Computed values

| Crystal | Space group | Case | Functional | Remark | Volume [Å³ per atom] | measured |
|---|---|---|---|---|---|---|
| CePd2Si2 | I4/mmm | - | PET-OMat-S (machine-learned potential) | - | 17.7 | - |
| Mg2PtGa | F-43m | - | DFT-LDA | - | 15.7 | - |
| Cd3HgZn2Te6 | P3m1 | at 4.5 GPa | Stillinger-Weber (force field) | - | 29.4 | - |
| AgAl3 | Pm-3m | - | DFT (PBE) | - | 17.0 | - |
| ordered Sc0.5Al0.5N | R-3m | R-3m ordering, 25% unlike pairs | DFT (r2SCAN) | - | 9.8 | - |
| KBBF (KBe2BO3F2) | - | - | DFT (PBE) | - | 12.4 | volume = 11.78 Å³/atom (diffraction) |
| SnSiO4 | C2 | - | DFT-LDA | - | 16.5 | - |
| PbBr2 | Cmce | - | rev-vdW-DF2 | doubtful: a label or description may not fit the structure that was computed | 36.2 | PbBr2 (Pnma): volume = 30.32 Å³/atom (diffraction) |
| In2GaSb3 | Cc | -0.5% biaxial strain in the (010) plane | DFT (r2SCAN) | - | 32.7 | - |
| FePtPdNi | Pmmm | - | MACE-MPA-0 (machine-learned potential) | - | 13.7 | - |
| Zr2Al | I4/mcm | +0.8% biaxial strain in the (001) plane | EAM (force field) | - | 21.5 | - |
| CoAuRuAl | Pmmm | at 9 GPa | DFT (PBEsol) | - | 13.0 | - |
| ZrNbMoN3 | P2_1/m | +1% uniaxial deformation along [001] | MACE-MPA-0 (machine-learned potential) | doubtful: it relaxed to a cell whose proportions differ from the given one's by over 8% | 11.2 | - |
| MoCo2B4 | Immm | - | MACE-MPA-0 (machine-learned potential) | - | 8.2 | volume = 8.34 Å³/atom (diffraction) |
| ordered LiTa0.5Nb0.5O3 | R3 | biaxial ε_∥ = +2%, (0001) plane | DFT (PBEsol) | - | 10.8 | - |
| ZrBi | P63/mmc | - | DFT (r2SCAN) | - | 26.8 | ZrBi (Cmcm): volume = 24.80 Å³/atom (293 K, diffraction) |
| Ba3Mo2O7 | I4/mmm | biaxial ε_∥ = -3%, (110) plane | vdW-DF-cx | - | 14.0 | - |
| ScCuH2F2 | R3m | - | rev-vdW-DF2 | - | 12.3 | - |
| TiW4 | R-3m | - | DFT (PBE) | - | 16.0 | - |
| ordered Cd0.5Zn0.5GeO3 | R3 | - | DFT (PBE) | - | 11.1 | - |
| wurtzite GaAs | P63mc | - | DFT (PBEsol) | - | 22.7 | GaAs (F-43m): volume = 22.59 Å³/atom (diffraction) |
| MoP | P-6m2 | - | DFT (PBEsol) | - | 14.3 | volume = 14.35 Å³/atom (diffraction) |
| ordered Ba0.5Sr0.5H2 | P4/mmm | - | DFT-LDA | - | 17.8 | - |
| wurtzite CdSe | - | - | DFT (PBE) | - | 29.6 | volume = 28.05 Å³/atom (diffraction) |
| NiAg2Al3 | P4/mmm | biaxial ε_∥ = -0.75%, (001) plane | PET-OMat-S (machine-learned potential) | - | 15.1 | - |
| YScGaN3 | Pm | - | DFT (r2SCAN) | - | 12.1 | - |
| Tl3SbS3 | R3m | +2.25% uniaxial deformation along [11-20] | DFT (PBEsol) | - | 27.0 | - |
| SrNi2Ge2 | I4/mmm | - | PET-OMat-S (machine-learned potential) | - | 18.1 | - |
| Fe2MnNiB4 | Pm | - | MACE-MPA-0 (machine-learned potential) | - | 7.8 | - |
| Nb2PtNiSi2 | P2_1/m | - | MACE-MPA-0 (machine-learned potential) | - | 14.5 | - |
| Ga6AlP2As5 | Cm | +0.5% uniaxial deformation along [100] | GFN1-xTB (tight binding) | - | 23.3 | - |
| ordered In0.5Ga0.5N | R3m | - | GFN1-xTB (tight binding) | - | 14.9 | - |